We ran r2SCAN on monoclinic Zn2MnTe3 (Cc) and found that its AFM ordering temperature (TN) is 28 K, its MFA critical temperature Tc is 133 K and its Curie–Weiss temperature is -152 K.

We ran r2SCAN on CuP2TeO8 (P21/m) and found that its E_form is -1.76 eV per atom.

When monoclinic Sr2PtSnO6 (P21/c) is calculated with r2SCAN, the shortest Pt–O bond length is 2.03 Å, the shortest Sn–O bond length is 2.05 Å and the shortest Sr–O bond length is 2.47 Å.

When tetragonal HfCr2Al5 (I4/mmm) is calculated with r2SCAN, the number of electrons in occupied 5d states per Hf atom is 3.5, the hafnium 5d band centre (filled states only, Fermi level at zero) is -2.63 eV, the number of electrons in occupied 3d states per Cr atom is 5.1, the chromium 3d band centre (filled states only, Fermi level at zero) is -2.35 eV, the number of electrons in occupied 3p states per Al atom is 2.2 and the aluminum 3p band centre (filled states only, Fermi level at zero) is -3.80 eV.

When orthorhombic ordered TiGe0.25Si1.75 (I212121) is calculated with r2SCAN, the 11 component of the elastic stiffness tensor in Voigt notation is 317 GPa, the 12 component of the elastic stiffness tensor in Voigt notation is 27.1 GPa, the 13 component of the elastic stiffness tensor in Voigt notation is 22.8 GPa, the 22 component of the elastic stiffness tensor in Voigt notation is 412 GPa, the 23 component of the elastic stiffness tensor in Voigt notation is 89.1 GPa and the 33 component of the elastic stiffness tensor in Voigt notation is 322 GPa.

We ran r2SCAN on orthorhombic W3Mn3B4 (Amm2) and found that its B0 is 273 GPa.

We ran HSE06 on orthorhombic CoMoTeO6 (P21212) and found that its largest absolute integrated magnetization in any Co atomic sphere is 2.63 μ_B. Experimentally, it has an ordered moment of 3.13 μB (for Co, 10 K, powder neutron diffraction).

When triclinic C26H22CuN4O10 (P-1) is calculated with r2SCAN+rVV10, the Pugh's ratio B/G is 2.44, the speed of sound (longitudinal) is 3.55 km s⁻¹, the sound velocity vT (shear mode) is 1.83 km s⁻¹, the mean sound velocity vm is 2.05 km s⁻¹, the θD is 286 K and the amorphous limit of the lattice thermal conductivity is 0.88 W/m-K.

We ran r2SCAN on K2Cu2GeS4 (P2/c) and found that its mean Bader effective charge QB of K is 0.83 e, its mean Bader effective charge QB of Cu is 0.48 e, its mean Bader effective charge QB of Ge is 1.39 e and its mean Bader effective charge QB of S is -1.00 e.

When orthorhombic Rb2VBr6 (Immm) is calculated with r2SCAN+U+rVV10, the magnetic moment is 0.11 μB/atom.

When tetragonal ordered TlI0.5Br0.5 (P4/mmm) is calculated with r2SCAN+rVV10, the number of electrons in occupied 6s states per Tl atom is 2.0, the VBM-referenced center of mass of the occupied Tl 6s partial DOS is -4.26 eV, the number of electrons in occupied 6p states per Tl atom is 0.9, the number of electrons in occupied 5p states per I atom is 5.2, the VBM-referenced center of mass of the occupied I 5p partial DOS is -1.99 eV and the number of electrons in occupied 4p states per Br atom is 5.4.

We ran r2SCAN on cubic GdPd3 (Pm-3m) and found that its magnetic moment is 0.00 μB/atom. In experiments on it, the saturation moment per atom is 1.75 μB (cubic AuCu3 type, 1.8 K, isothermal magnetisation).

When hexagonal YAl2 (P63/mmc) is calculated with r2SCAN, the ⟨ε2^inter⟩ (800–2500 nm) is 36.

We ran r2SCAN on tetragonal NbNi9Sb2 (P4/mmm) and found that its density of states at the Fermi level is 0.47 per eV per atom.

When hexagonal SrLa3Rh (P63/mmc) is calculated with r2SCAN, the ρλ product along the least favorable axis is 38.9 ×10⁻¹⁶ Ω m² and the spin polarization P of the electric current is -27 %.

We ran r2SCAN+rVV10 shifted to the HSE06 gap on monoclinic NbOICl2 (C2) and found that its long-wavelength index of refraction is 2.37, its high-frequency dielectric constant is 5.63, its n(589 nm) is 2.82, its long-wavelength refractive-index anisotropy is 0.391, its birefringence (λ = 589 nm) is 0.903 and its E_onset (direct absorption, α = 1/μm) is 2.10 eV.

We ran r2SCAN on orthorhombic Zr6FeSe2 (Pnnm) and found that its mean atomic volume is 20.3 Å^3/atom.

We ran r2SCAN on triclinic CuMnTe3 (P-1) and found that its mean atomic volume is 25.0 Å^3/atom.

When monoclinic Ba2PdAs2 (C2/m) is calculated with r2SCAN+rVV10, the ⟨ε2^inter⟩ (800–2500 nm) is 9.8.

We ran r2SCAN+rVV10 on triclinic BaAg2GeSeS3 (P1) and found that its number of electrons in occupied 4p states per Ge atom is 2.2, its number of electrons in occupied 4p states per Se atom is 4.8, its VBM-referenced center of mass of the occupied Se 4p partial DOS is -3.39 eV, its number of electrons in occupied 3p states per S atom is 4.9 and its VBM-referenced center of mass of the occupied S 3p partial DOS is -3.73 eV.

When Y6Zn2Sb (Immm) is calculated with r2SCAN, the volume-normalised absorption cross-section of a small spherical particle in water over 400–700 nm is 23 μm²/μm³ and the volume-normalised absorption cross-section of a small spherical particle in water over 700–1350 nm is 6.2 μm²/μm³.

We ran r2SCAN on hexagonal Hf2CuAl3 (P63/mmc) and found that its magnetic moment is 0.20 μB/atom.

We ran r2SCAN on YPdPt4Al2 (I4/mmm) and found that its real part of the dielectric function at 633 nm is 3.6 and its imaginary part of the dielectric constant at a wavelength of 633 nm is 24.

We ran r2SCAN on trigonal Hf3Rh2Ir (P-3m1) and found that its ρλ product along the least favorable axis is 9.33 ×10⁻¹⁶ Ω m².